First-principles data

Task: estimate the HSE06@PBE result for silver dithionate (space group P2$_1$/m).
Answer: calculated direct gap E$_g$,dir 2.833 eV

Q: What does SCAN give for SnGeSi$_2$O$_8$ (space group P3m1)?
A: The calculated direct gap E$_g$,dir is 3.233 eV.

Task: estimate the HSE06@PBE result for Zr3Si3N8 (space group P-6) (-1.6% biaxial strain in the (0001) plane).
Answer: calculated direct gap E$_g$,dir 3.249 eV

Q: What does B3LYP give for ScInN2 (space group P3m1) (+0.75% biaxial strain in the (0001) plane)?
A: The calculated direct gap E$_g$,dir is 2.926 eV.

As measured, GeS (Pnma) has a smallest direct gap of 1.59 eV (single crystal, 295 K, photoreflectance).
Task: estimate the rev-vdW-DF2 result for germanium monosulfide (space group R3m).
Answer: calculated direct gap E$_g$,dir 0.448 eV

Q: What does GW (G0W0 from PBE) give for SnSiO$_4$ (space group Cmmm) (-1% uniaxial strain along [001])?
A: The calculated direct gap E$_g$,dir is 3.759 eV.

Q: What does revPBE+D3(BJ) give for Ga$_4$P$_3$As (space group Cm) (-1.5% uniaxial strain along [010])?
A: The calculated direct gap E$_g$,dir is 1.300 eV.

Task: estimate the DFT-PBEsol result for Y$_2$InN$_3$ (space group P$\bar{3}$m1).
Answer: calculated direct gap E$_g$,dir 1.943 eV

Q: What does HSE06@PBE give for Na$_2$Zn$_2$CSe (space group P4mm) (-2.4% uniaxial strain along [001])?
A: The calculated direct gap E$_g$,dir is 1.409 eV.

Q: What does rev-vdW-DF2 give for WMo3Se2Te6 (space group P3m1) (+1.5% uniaxial strain along [0001])?
A: The calculated direct gap E$_g$,dir is 0.881 eV.

Measurements on Ga3AlN4 (alloy, P63mc) find a band gap of 3.95 eV (film, 106 nm, 300 K, spectroscopic ellipsometry).
Q: What does HSE06@PBE give for Ga$_3$AlN$_4$ (space group Pm) (-1.2% uniaxial strain along [010])?
A: The calculated direct gap E$_g$,dir is 3.721 eV.

As measured, SrTiO3 (Pm-3m) has a smallest direct gap of 3.75 eV (perovskite, ellipsometry).
Task: estimate the DFT-PBE result for cubic STO (started as Pmmm).
Answer: calculated direct gap E$_g$,dir 2.256 eV

Q: What does r2SCAN+rVV10 give for CdHgSe$_2$ (space group P3m1) (remark: doubtful: the gap is so narrow that the bands may be crossed or inverted)?
A: The calculated direct gap E$_g$,dir is 0.049 eV.

Q: What does DFT-HSE06 give for a two-dimensional crystal of TiSn$_2$S$_3$Se$_3$ (+1% uniaxial strain along a shortest lattice vector)?
A: The calculated direct gap E$_g$,dir is 1.328 eV.

Task: estimate the GLLB-SC result for lithium hexafluoroarsenate (space group R$\bar{3}$).
Answer: calculated direct gap E$_g$,dir 8.746 eV

Q: What does HSE06@PBE give for Ga$_3$P$_2$As (space group Imm2)?
A: The calculated direct gap E$_g$,dir is 1.851 eV.